First-principles data

Au4AgCu2Sn5 (No. 156), neutral vacancy on the Sn sublattice (VSn) (site 4 of 5), calculated in a cell of 36 atoms
functional: DFT (r2SCAN)
average outward relaxation of the first-neighbor shell around the defect: -0.042 Å
largest displacement of a host atom: 0.119 Å

TaSn2S2Se4 (C2/m)
functional: r2SCAN+D3(BJ)
lattice parameter a: 13.84 Å
cell parameter along the b axis: 3.643 Å
c-axis lattice parameter: 8.939 Å
mass density: 6.045 g/cm^3
mean nearest-neighbour (NN) spacing: 2.579 Å
β angle of the conventional unit cell: 103.3 °

Sc2ZrNiAu2Al3, thin film exposing the (010) face, thickness ≈ 12 Å, indexed as {10-10} in the underlying hexagonal cell
functional: DFT (LDA)
workfunction: 3.45 eV

La2PdZn (No. 11)
functional: hybrid DFT (HSE06)
D(E) averaged from about 0.2 eV below to about 0.2 eV above EF: 0.699 states/eV per atom

Zr2TaSiC4 (No. 156), Ga at the Si position (GaSi), 1 of 4 replaced
functional: rMS-RPBEl
remark: doubtful: it includes the strain energy of another functional's geometry
substitution energy: 0.16 eV

As (P21/c)
functional: vdW-DF2
average volume per atom: 28.1 Å^3/atom
experimental value: As (R-3m): volume 21.53 Å³/atom (diffraction)

MnIrPt2 (No. 123)
functional: DFT-PBEsol
D(E) averaged from about 0.4 eV below to about 0.4 eV above EF: 0.878 states/eV per atom
largest local spin magnetic moment μ_spin: 3.424 μB

MnPdAl2 (No. 123)
functional: DFT-PBEsol
formation energy per atom: -0.56 eV/atom